First-principles data

- Cd7ZnS8 (P3m1): PET-OMat-S (machine-learned potential) volume per atom 25.4 Å3/atom
- rutile NbO2 (P42/mnm): MACE-MPA-0 (machine-learned potential) volume per atom 12.2 Å3/atom; vs observed: NbO2 (I41/a): volume = 11.71 Å³/atom (diffraction)
- lanthanum yttriate (P$\bar{3}$m1), -0.8% biaxial strain in the (0001) plane: LDA volume per atom 14.1 Å3/atom
- In$_{3}$Cu$_{3}$Sb$_{2}$ (Pmm2): PBE volume per atom 23.0 Å3/atom
- cubic FeVSb: PBEsol volume per atom 15.6 Å3/atom
- cubic BZO, started as P4mm: PBE volume per atom 15.3 Å3/atom; vs observed: volume = 14.73 Å³/atom (diffraction)
- Pb$_{3}$CGe$_{2}$ (P3m1): PW91 volume per atom 28.9 Å3/atom
- hexagonal GaYO$_{3}$ (P6$_{3}$cm): r2SCAN volume per atom 12.3 Å3/atom